| Crystal | Symmetry | System | Theory | Remark | Highest zone-center phonon frequency [cm⁻¹] | measured |
|---|---|---|---|---|---|---|
| ordered Hf0.25Ti0.75Se2 | I-42m | - | MACE-MPA-0 (machine-learned potential) | without LO-TO splitting | 258 | - |
| Y2Mn2O3S3 | P-4m2 | - | CHGNet 0.3.0 (machine-learned potential) | without LO-TO splitting | 592 | - |
| Ca2RuSnO6 | P4/mmm | - | SevenNet-l3i5 (machine-learned potential) | without LO-TO splitting | 783 | - |
| hcp Co | - | +0.8% (0001) biaxial strain | r2SCAN meta-GGA | without LO-TO splitting | 116 | - |
| Sr2TiNbO6 | P4/mmm | - | SevenNet-l3i5 (machine-learned potential) | without LO-TO splitting | 596 | - |
| InAs | - | uniaxial [111] strain of +2%, laterally clamped | PET-MAD-S 1.6+D3(BJ) (machine-learned potential) | without LO-TO splitting | 206 | unstrained InAs (F-43m): highest zone-centre phonon 217 cm⁻¹ (at room temperature, by Raman scattering) |
| rock-salt VN | Fm-3m | lattice parameters set to TiN values | DFT (PBEsol) | without LO-TO splitting | 253 | - |
| GeSi3 | R3m | +2% biaxial strain in the (0001) plane, other dimensions held | GFN1-xTB (tight binding) | without LO-TO splitting | 402 | Si0.75Ge0.25 (diamond-type random alloy, Fd-3m): highest zone-centre phonon 502 cm⁻¹ (film, 300 K, Raman scattering) |
| β-Sn3N4 | - | - | revPBE | without LO-TO splitting | 715 | - |
| Ga2Al2AsSb3 | R3m | -1.5% uniaxial strain along [0001] | DFT (PBEsol) | without LO-TO splitting | 335 | - |
| Y6TaNbO14 | C2/m | - | SevenNet-l3i5+D3(BJ) (machine-learned potential) | without LO-TO splitting | 838 | - |
| BaPbZr2O6 | Pm | - | MACE-MPA-0 (machine-learned potential) | without LO-TO splitting | 721 | - |
| SnO | - | 2D slab, in-plane εxx = εyy = -1.6% | PBE+D3 | without LO-TO splitting | 545 | - |
| δ-WN | P-6m2 | (0001)-plane biaxial strain: +3%, cell clamped out of plane | PET-MAD-S 1.6 (machine-learned potential) | without LO-TO splitting | 390 | - |
| Sr2GaTaO6 | Fm-3m | +3% (110) biaxial strain | PET-OMat-S (machine-learned potential) | without LO-TO splitting | 792 | - |
| AlScO3 | P3m1 | - | MACE-MPA-0 (machine-learned potential) | without LO-TO splitting | 723 | - |